Simulation summary

At the PBEsol level, IrPTe (P2$_{1}$3) shows a hole effective mass (harmonic mean over directions) of 0.342 m0, a Hill-averaged shear modulus G$_{H}$ of 107.3 GPa, an isotropic Young's modulus in the Voigt–Reuss–Hill (VRH) scheme of 267.2 GPa, a C11 of 363.2 GPa and a C12 of 80.27 GPa.
At the PBEsol+DMFT level, vanadium-site Co (Co$_{\mathrm{V}}$) in beta-zinc pyrovanadate (16.7% Co) shows a largest lasting magnetic moment of any d shell in the paramagnetic regime of 0.184 Bohr magnetons and a maximum short-time (τ = 0) d-shell moment of 1.452 Bohr magnetons.
At the GW (G0W0@r2SCAN) level, the cesium gallium sulfide CsGaS$_{3}$ (P2$_{1}$/c) shows a calculated largest energy gap near the Fermi level of 4.500 eV and a calculated energy gap between occupied and unoccupied states of 4.500 eV. In experiments on CsGaS3 (P21/c), the optical gap is 2.78 eV (at an unstated temperature, by diffuse reflectance spectroscopy, on a powder).
According to r2SCAN, GaBaGeH (P3m1) has a calculated largest energy gap near the Fermi level of 0.567 eV and a calculated energy gap between occupied and unoccupied states of 0.567 eV.